First-principles data

Calculations on a neutral missing Hf atom (VHf) in HfAuAg intermetallic [P4/nmm, no. 129] (cell size N_atoms = 24) with r2SCAN yield a DOS within ~0.4 eV of EF of 0.492 states/eV per atom.
With r2SCAN, we obtain for a neutral missing Cu atom (VCu) in calcium copper phosphide (CaCu2P2) [I4/mmm, no. 139] (vs. pure elements, 25 atoms/cell) a formation enthalpy of -0.26 eV.
Calculations on Sr2RhGa intermetallic [R3m, no. 160] with vdW-DF-cx (remark: doubtful) yield a mean Fermi speed of 4.258 10⁵ m/s.
Calculations on a (110) slab of Rh5Pt3 intermetallic [P4/mmm, no. 123] (d_slab = 3.8 Å) with optB88-vdW yield a DOS within ~0.2 eV of EF of 1.964 states/eV per atom.
With HISS, we obtain for a neutral missing W atom (VW) (next to 8 Mo) in W3Mo4 intermetallic [I4/mmm, no. 139] (cell size N_atoms = 35) a DOS within ~0.4 eV of EF of 0.402 states/eV per atom.
Calculations on a substitutional P impurity at the O site (PO) (site 2 of 3) in strontium tantalum oxide (SrTa4O11) [P6_322, no. 182] (1 out of 22) with PBEsol yield a cell spin magnetic moment of 1 μB and a largest local spin magnetic moment μ_spin of 0.459 μB.
Calculations on a neutral missing S atom (VS) (next to 2 Sb and 1 Y) in YK2SbS4 [P2/m, no. 10] (vs. pure elements, 32 atoms/cell) with PET-OMat-S (machine-learned potential) yield a formation enthalpy of 2.56 eV.
Calculations on a free-standing 2D crystal of ThNAt [P4/nmm, no. 129] (2 layers thick) with r²SCAN+D3(BJ) yield an electron effective mass m* of 0.56 mₑ.
With PBEsol, we obtain for barium cadmium phosphide (Ba2CdP2) [Cmc2_1, no. 36] (remark: without LO-TO splitting) a maximum zone-center phonon frequency (no LO-TO splitting) of 245 1/cm.
With PBEsol, we obtain for HgTl intermetallic [Pm-3m, no. 221] a V/N of 26.3 Å^3/atom. Measurements on HgTl (Pm-3m) find a volume of 25.64 Å³/atom (diffraction).
Calculations on the (010) surface of TaNb2 [Cmmm] (6.9 Å film) with r2SCAN yield an E_vac − EF of 4.77 eV.
With HSE06, we obtain for ordered Pd2ZnSn0.5Ge0.5 [P4/mmm, no. 123] a DOS within ~0.4 eV of EF of 0.303 states/eV per atom.
Calculations on a neutral Se-on-Sn antisite (SeSn) (next to 3 S and 3 Se) in SnPb3S3Se [Cm, no. 8] (cell size N_atoms = 48) with optB88-vdW yield a calculated largest energy gap near the Fermi level of 0.502 eV and a calculated highest occupied to lowest unoccupied eigenvalue gap of 0.000 eV.
Calculations on a (100)-oriented film of TiPt8 intermetallic (approximately 8 Å thick, with Ni on the outermost Pt sites) with HSE06 yield an E_vac − EF of 4.22 eV.
With r2SCAN, we obtain for a (110) slab of BaSrPt intermetallic [F-43m, no. 216] (d_slab = 15.8 Å) an E_vac − EF of 2.36 eV.
Calculations on the (10-10) surface of Y3RhIn2Al3 [P-62m] (18.5 Å film) with r²SCAN+SOC yield an E_vac − EF of 3.54 eV.
Calculations on K2SiP2 [Ibam, no. 72] with r2SCAN yield a Hill shear modulus of 14.08 GPa, an E_VRH of 35.99 GPa, a ν_VRH of 0.278, a vL (polycrystal) of 4.720 km s⁻¹, an aggregate shear-wave velocity VS of 2.615 km s⁻¹ and a θD from elastic constants of 288.6 K.
Calculations on rhodium gallium germanide (Rh2Ga2Ge) [C2/m, no. 12] with vdW-DF-cx yield a DOS within ~0.4 eV of EF of 0.515 states/eV per atom.
With BEEF-vdW, we obtain for a (100) slab of calcium zinc platinum germanide (CaZnPtGe2) [I-4m2, no. 119] (d_slab = 6.2 Å) (remark: doubtful) a DOS within ~0.2 eV of EF of 0.417 states/eV per atom.
With PET-MAD-S 1.6 (machine-learned potential), we obtain for a substitutional Bi impurity at the S site (BiS) in Pb7S2Se5 [C2/m, no. 12] (1 out of 6) a substitution energy E_sub of 2.16 eV.
With r²SCAN+SOC, we obtain for the NbHfCN(11-20) surface [P3m1, no. 156] (d_slab = 7.8 Å) a DOS within ~0.2 eV of EF of 0.472 states/eV per atom.
Calculations on HgAlGa3Sb4Te [Pm] with HSE06 yield an E_f of -0.26 eV atom⁻¹.
Calculations on ordered HgSe0.5Te0.5 [P-4m2, no. 115] with HISS+SOC (remark: doubtful: the gap is so narrow that the bands may be crossed or inverted) yield a calculated min. direct gap of 0.140 eV.
With r2SCAN, we obtain for tungsten molybdenum vanadium telluride (WMo2VTe8) [P1, no. 1] a DOS within ~0.4 eV of EF of 0.344 states/eV per atom, a spin polarization near EF of -11.42 % and a largest local spin magnetic moment μ_spin of 1.251 μB.
With HSE12s, we obtain for Hf substituting for Ta in TaWMo4Al2 [R-3m] (1 in 4) a DOS within ~0.4 eV of EF of 0.832 states/eV per atom.
With r2SCAN, we obtain for a (100) slab of LuZnSn2 intermetallic [P4/nmm, no. 129] (d_slab = 8.5 Å) a surface energy σ of 0.91 J/m^2.
With PBEsol, we obtain for the AgTeI(010) surface [C2/m, no. 12] (d_slab = 6.3 Å) an E_vac − EF of 5.32 eV.
Calculations on a substitutional B impurity at the Si site (BSi) in barium orthosilicate [P2_1/m, no. 11] (1 out of 8) with r2SCAN yield a cell spin magnetic moment of 1 μB and a largest local spin magnetic moment μ_spin of 0.472 μB.
With SevenNet-0 (machine-learned potential), we obtain for a (110) slab of silver zinc fluoride (Ag2ZnF5) [Cmcm, no. 63] (d_slab = 8.0 Å) a surface energy σ of 0.13 J/m^2.
Calculations on yttrium iridium germanide (YIrGe) [Pnma, no. 62] with OFR2 yield a DOS within ~0.4 eV of EF of 0.409 states/eV per atom.
Calculations on a (11-20) slab of manganese molybdenum phosphide (MnMoP2) [P6_3/mmc, no. 194] (d_slab = 4.8 Å) with PBEsol yield a magnetic moment of 0.60 μB per atom.
Calculations on ordered GaP0.5As0.5 [P2_1/m, no. 11] with MS-B86bl yield a calculated electronic band gap of 0.70 eV. In experiments on GaP0.5As0.5 (alloy, F-43m), the band gap is 2.0 eV (300 K).